Q: What does r²SCAN give for the (21-30) surface of Ti3V2Si3 [P63/mcm]?
A: The WF is 4.20 eV.

Task: estimate the r2SCAN+rVV10 result for Ag₁₆Cd₇MoSi₈Te₈Se₂₄ [Cm].
Answer: highest magnetic moment on any atom 2.52 μ_B, magnetization 0.00 T and energetic preference for ferromagnetism over the lowest-lying alternative ordering -1 meV per magnetic atom

Q: What does r²SCAN give for a double perovskite strontium aluminum niobate(110) slab?
A: The surface energy per unit area is 1.46 J/m².

Q: What does r2SCAN+rVV10 give for Na₂MgCl₄ [Pbam]?
A: The modulus of rigidity (G) is 16 GPa and the E is 41 GPa.

Q: What does r²SCAN give for Mg₂FeIr₂ [P4/nmm]?
A: The modulus of rigidity (G) is 70 GPa and the E is 174 GPa.

Task: estimate the DD-r2SCANH result for β-NaFeO2-type magnesium silicon nitride.
Answer: calculated band gap Eg 6.60 eV
Measurements on it find a band gap of 5.6 eV (wurtzite-type superstructure, orthorhombic, powder, X-ray absorption and emission spectroscopy).

Q: What does r²SCAN give for ZrNbRu₂ [Fm3̄m]?
A: The E_f is -0.45 eV per atom.

Task: estimate the r²SCAN result for the (010) surface of CoNi9 [Cmc21].
Answer: *OH adsorption energy ΔE from r2SCAN -0.77 eV

Task: estimate the r²SCAN result for a face-centered cubic cobalt(111) slab.
Answer: WF 5.10 eV
Experiment gives Co (fcc, Fm-3m) a work function of 5 eV.

Q: What does r2SCAN0 give for Cs₁₅Ca₁₆CrI₁₆Br₃₂ [Fmm2] (remark: the magnetic order is undecided)?
A: The highest magnetic moment on any atom is 4.10 μ_B and the magnetization is 0.02 T.

Task: estimate the r²SCAN result for CdZn₃As₄O₁₄ [P2₁].
Answer: average volume per atom 12.7 Å^3/atom

Task: estimate the HSEsol result for Sc₂₃TaTe₁₂S₂₄ [Pmm2].
Answer: E_f -1.86 eV per atom

Q: What does r²SCAN give for TaMnCu₆ [Fm3̄m]?
A: The E_f is 0.21 eV per atom.

Task: estimate the r2SCAN+rVV10 result for In₂AlAs₃ [Pmn2₁].
Answer: magnetization M 0.00 μB per atom

Task: estimate the a hybrid's calculation of manganese's light (HSE06 ΔSCF on r2SCAN+U's structure, scaled to measurement) result for CaLa2SnO6 [P21/c].
Answer: luminescence energy of divalent manganese 1.97 eV

Task: estimate the optB86b-vdW result for SrInI₂F [P4/nmm].
Answer: D_calc 5.22 g/cm^3 and decomposition energy (negative if stable) 47 meV atom⁻¹

Q: What does r²SCAN give for Ga₂GeAs₂ [R3m]?
A: The bulk modulus K is 71 GPa.

Q: What does r2SCAN+rVV10 give for HgAl₂SnS₆ [P4̄]?
A: The magnetization M is 0.00 μB per atom.

Task: estimate the r²SCAN result for CoNi₂ [Cmcm].
Answer: E_f 0.00 eV per atom

Q: What does RPA on RPBE's orbitals, for r2SCAN+rVV10's lowest face give for beta-molybdenum digermanide [I4/mmm]?
A: The γ_RPA is 1.92 J/m².

Task: estimate the r²SCAN result for ZnAl₂P₂S [P3m1].
Answer: E_f -0.83 eV per atom

Task: estimate the HSE result for Y₂BiSbO₇ [C222₁].
Answer: calculated Eg^dir 4.29 eV

Q: What does the study of doping limits (r2SCAN, against HSE06's band edges) give for Lu₃CuSiS₇ [P6₃]?
A: The VBM-referenced Fermi energy at the hole-doping limit is 0.69 eV, the depth of the n-type pinning level below the bottom of the conduction band is 1.17 eV and the doping limit (lesser of n-type and p-type) is 0.69 eV.

Q: What does r²SCAN give for rock salt hafnium carbide?
A: The average volume per atom is 12.5 Å^3/atom.

Task: estimate the the study of doping limits (r2SCAN, against HSE06's band edges) result for hafnium titanate (HfTiO₄) [C2].
Answer: VBM-referenced Fermi energy at the hole-doping limit 1.99 eV and depth of the n-type pinning level below the bottom of the conduction band -0.62 eV

Q: What does GGA-PBEsol give for Ba₂Sb [I4/mmm]?
A: The magnetization M is 0.00 μB per atom.

Task: estimate the r²SCAN result for a (210)-oriented surface of tungsten monoboride (WB) [Pnma] (slab: large).
Answer: *H₂O adsorption energy ΔE from r2SCAN -0.80 eV and r²SCAN relative adsorption energy ΔΔE_ads(H₂O − NH₃) 0.51 eV

Task: estimate the GGA-PBEsol result for a Cu₃Ta₂O₈(010) slab [P1̄].
Answer: surface energy per unit area 0.60 J/m²

Task: estimate the HSE result for NiGeO₃ [R3̄].
Answer: highest magnetic moment on any atom 1.71 μ_B, magnetization 0.00 T and energetic preference for ferromagnetism over the lowest-lying alternative ordering -2 meV per magnetic atom

Task: estimate the r²SCAN result for Sr₇Ga₂Te₈ [R3̄m].
Answer: magnetization M 0.00 μB per atom

Task: estimate the r2SCAN+rVV10 result for SbAsS₃ [Pnma] (remark: no self-trapped carrier was found).
Answer: self-trapping energy for holes 0.00 eV

Task: estimate the r²SCAN result for a neutral missing nitrogen atom in MnTi₂N₃ [P3̄m1] (in the nitrogen-rich limit).
Answer: defect formation energy 0.63 eV